Calculated properties

According to PBE, the point defect Ge<sub>Si</sub><sup>0</sup> (next to 4 Si) in GeSi<sub>2</sub> in I-4m2, no. 119 (silicon-rich, 30 atoms/cell) has a formation energy E<sub>f</sub> of -0.02 eV.
According to PBE, the point defect Vac<sub>Hf</sub><sup>0</sup> (site 3 of 3) in HfTiN<sub>2</sub> in P1, no. 1 (24 atoms/cell) has a mean outward displacement of first-shell atoms from the defect site of 0.076 Å and a largest host-atom relaxation distance of 0.111 Å.
At the PBE level, CsRbNi2Cl6 in P-6m2 shows a formation enthalpy of -1.24 eV/atom.
According to LDA, InAlO<sub>3</sub> in Cm, no. 8 (remark: doubtful) has a directionally averaged hole effective mass (harmonic mean) of 3.009 m₀.
At the PET-OMat-S+D3(BJ) (machine-learned potential) level, Al<sub>4</sub>P<sub>3</sub>As in R3m, no. 160 shows an elastic modulus C<sub>44</sub> of 39.34 GPa, a Poisson's ratio (Hill) of 0.274 and a Vickers hardness (empirical model) of 6.760 GPa.
At the PBE level, the (1 1 1) surface plane of face-centered cubic platinum (15.9 Å thick film) (remark: doubtful: it includes the strain energy of another functional's geometry) shows a γ<sub>surf</sub> of 1.45 J/m². In the lab, Pt (Fm-3m) shows a mean surface energy of 2.28 J/m² (polycrystal).
At the LDA level, indium oxybromide (InOBr) in Pmmn, no. 59 shows an average electron effective mass of 0.24 m₀.
According to PET-OMat-S (machine-learned potential), the point defect Sr<sub>Ca</sub> (site 1 of 2) in Ca<sub>2</sub>ZnGe<sub>3</sub>H<sub>2</sub> in Pm, no. 6 (on 1 of 8 sublattice sites) has a substitution energy of -0.11 eV.
According to r²SCAN, GaAlO3 in Pmn21 (remark: doubtful: it includes the strain energy of another functional's geometry) has a formation enthalpy of -2.48 eV/atom.
According to WC, a two-dimensional (2D) nanosheet of SnPtSe<sub>3</sub>S (remark: doubtful) has an E<sub>vac</sub> − E<sub>CBM</sub> of 4.57 eV.
According to HSE06@PBE, a sheet of SnSSe in Pm (1 layer) has an ionization potential (IP) of 6.57 eV.
According to rev-vdW-DF2, palladium(II) bromide (PdBr<sub>2</sub>) in R-3m, no. 166 has a formation enthalpy of -0.38 eV/atom. In experiments on PdBr2 (P21/c), the formation enthalpy is -104.2 kJ/mol (298 K).
According to HSE06@PBE, the (11-20) surface of MgHgZnS3 in P3m1 (7.9 Å film) has an ionization potential (IP) of 6.73 eV.
According to PBE, a neutral Si-on-Ge antisite (site 2 of 3) in Si3Ge3N8 in Pm (28-atom cell) has a mean outward displacement of first-shell atoms from the defect site of -0.084 Å and a largest host-atom relaxation distance of 0.093 Å.
At the SevenNet-l3i5 (machine-learned potential) level, the (10-10) surface of hcp Sc in P63/mmc (11.5 Å film) shows a γ<sub>surf</sub> of 1.21 J/m².
At the SevenNet-l3i5 (machine-learned potential) level, barium aluminum niobate (Ba<sub>2</sub>AlNbO<sub>6</sub>) in P4/mmm, no. 123 shows an atomic volume of 13.4 Å3/atom.
According to LDA, the (0 0 1) surface plane of tetragonal molybdenum disilicide (3.9 Å thick film) has an electronic DOS in a window of about ±0.2 eV centered on the Fermi energy of 1.230 states/eV per atom.
According to LDA, the (1 1 0) surface plane of orthorhombic tridymite (silica) in C222<sub>1</sub>, no. 20 (13.2 Å thick film) has an ionization potential (IP) of 6.84 eV. Measurements on SiO2 (amorphous) find an ionisation energy of 9.4 eV.
According to CHGNet 0.3.0 (machine-learned potential), MgCd<sub>3</sub>F<sub>8</sub> in Pm-3m, no. 221 (remark: doubtful: the cell and its end members may not have kept one structure) has a mixing energy relative to CdF<sub>2</sub> and MgF<sub>2</sub> in the Fm-3m structure of 29.11 meV atom⁻¹.
At the PBEsol level, a neutral Be vacancy in BeHgZn2Te4 in Pm (32-atom cell) shows a mean outward displacement of first-shell atoms from the defect site of -0.021 Å and a largest host-atom relaxation distance of 0.161 Å.
At the PBE+D3(BJ) level, Nb substituting for Mo in W2MoS6 in P1 (1 in 4) shows a cell parameter a of 3.174 Å, a b of 6.221 Å, a c of 8.405 Å, an average bond length at the dopant site (6 nearest neighbors) of 2.443 Å and a relative change in mean atomic volume of -0.217 %.
At the PBEsol level, GeSi<sub>3</sub> in Pmn2<sub>1</sub>, no. 31 shows an atomic volume of 20.6 Å3/atom.
At the PBE level, the (1 1 0) surface plane of PtGa in P2<sub>1</sub>3, no. 198 (3.5 Å thick film) shows an electron work function of 4.66 eV.
At the PBEsol level, the point defect Zn<sub>Cd</sub><sup>0</sup> in CdZnSSe in Pmm2, no. 25 (32-atom simulation cell, +0.75% equibiaxial strain parallel to (100), a {100} plane of the underlying tetragonal lattice) shows a mean outward displacement of first-shell atoms from the defect site of -0.152 Å and a largest host-atom relaxation distance of 0.161 Å.
At the PBEsol level, the point defect Vac<sub>Hf</sub><sup>0</sup> in HfWO<sub>5</sub> in Pmma, no. 51 (28 atoms/cell) (remark: doubtful) shows a max. atomic spin moment m<sub>s</sub> of 0.960 μB.
At the GW (G0W0@PBE) level, Ag<sub>2</sub>AlF<sub>5</sub> in P4/mmm, no. 123 shows a calculated energy gap of 4.66 eV.
According to HSE06, Ga<sub>3</sub>P<sub>3</sub>H<sub>2</sub> in R3m, no. 160 has a calculated smallest direct gap of 2.287 eV.
According to revPBE, the (100) surface of Pb5Se3Te2 in C2/m (6.5 Å film) has an E<sub>vac</sub> − E<sub>CBM</sub> of 3.85 eV.
At the PBEsol level, the (1 0 0) surface plane of niobium phosphide (NbP) in I4<sub>1</sub>md, no. 109 (10.0 Å thick film) shows a calculated energy gap of 0.00 eV. Experiment gives bulk NbP (I41md) a band gap of 0 eV (a metal, no gap).
According to PBE, a neutral O interstitial in ScCu2InO4 in P2/m (32-atom cell, from the pure elements) has a formation energy E<sub>f</sub> of -0.25 eV.
At the PBE level, the (1 0 0) surface plane of TiMo in Cmmm, no. 65 (6.3 Å thick film) shows a γ<sub>surf</sub> of 2.51 J/m².
According to r2SCAN+rVV10, a two-dimensional (2D) nanosheet of aluminum bromide (AlBr<sub>3</sub>) in C2/m, no. 12 (2 ML) has an ionization potential (IP) of 7.31 eV.